Simulation summary

At the SevenNet-0 (machine-learned potential) level, tetragonal Al₅CuNi₄ (P4/m) shows a V/N of 12.3 Å^3/atom. When AlCl3 (C2/m) is measured, a = 5.914, b = 10.234, c = 6.148 Å (diffraction structure refinement, on the paper's own axes). When unstrained AlCl3 (monoclinic, C2/m) is measured, the density is 2.48 g/cm³ (calculated from unit cell). According to PBE+D3(BJ), monoclinic aluminum chloride (AlCl₃) (C2/m) (ε_biax = -0.75% in the (001) plane) has a unit-cell parameter a of 5.891 Å, a cell parameter along the b axis of 10.20 Å, a lattice parameter c of 6.184 Å, a mass per unit volume of 2.507 g/cm^3, an avg. NN distance rNN of 2.324 Å and a shortest Cl–neighbor distance in the first coordination shell of 2.324 Å. At the PET-OMat-S (machine-learned potential) level, orthorhombic Ni₅PtFe₂ (Pmm2) (uniaxial strain ε = +1% along [001]) shows a V/N of 11.8 Å^3/atom. At the GGA-PBEsol level, BaVO2S (Pmm2) (spins alternating (010) planes) shows a V/N of 16.6 Å^3/atom. According to PBE+D3(BJ), monoclinic SnNbS₄ (P2/m) has a V/N of 21.1 Å^3/atom. According to DFT-LDA, orthorhombic NbHf₂FeO₈ (Cmm2) (remark: doubtful) has a reciprocal of the direction-averaged inverse hole effective mass of 1.935 m0. According to GGA-PBEsol, monoclinic BaSb₂ (P2₁/m) (uniaxial strain ε = -1.2% along [001]) has an E_strain of 0.360 meV per atom and a stress along the uniaxial loading direction (positive for tension) of -0.278 GPa. At the rev-vdW-DF2 level, tetragonal Fe₃SSe₂ (P4/nmm) shows a formation energy from the elements of -0.40 eV per atom. According to PBEsol+D3(BJ), alpha-cuprous aluminum tetrachloride ([001], [110] shear strain component = +4.5%) has a CBM effective mass of 0.40 m0. In the lab, ZrO2 (P42/nmc) shows a static permittivity of 26 (tetragonal, ceramic, 298 K, at 100 kHz). At the r²SCAN level, tetragonal zirconia shows a low-frequency dielectric constant of 55.4. According to GGA-PBEsol, trigonal lanthanum yttrium oxide (LaYO₃) (P3m1) (remark: without LO-TO splitting) has a top zone-centre optical mode of 492 cm⁻¹. At the GW (G₀W₀@PBE) level, 3C-germanium carbide shows a theoretical lowest direct band-gap energy E_dir of 4.407 eV. According to GGA-PBE, antiperovskite MgCNi₃ (uniaxial strain ε = +0.8% along [001]) has a mass per unit volume of 6.303 g/cm^3, an avg. NN distance rNN of 2.068 Å, a shortest Ni–neighbor distance in the first coordination shell of 1.906 Å, a maximum distance from Ni to its first-shell neighbors of 1.925 Å and an average lateral strain of -0.196 %. According to GGA-PBEsol, trigonal ZnSnSeTe (P3m1) has a frequency of the lowest Γ-point optical mode (negative values denote imaginary frequencies) of 22.06 cm⁻¹. According to PET-OMAD-S (machine-learned potential), SnSiGe2 (I-42d) (+1.5% biaxial strain in the (001) plane) has an E_strain of 2.794 meV per atom and a half-trace of the in-plane stress tensor (compression negative) of 1.204 GPa. At the SCAN level, tetragonal SnSi₃Ge₄ (P4̄m2) (remark: doubtful: it includes the strain energy of another functional's geometry) shows a formation energy from the elements of 0.07 eV per atom.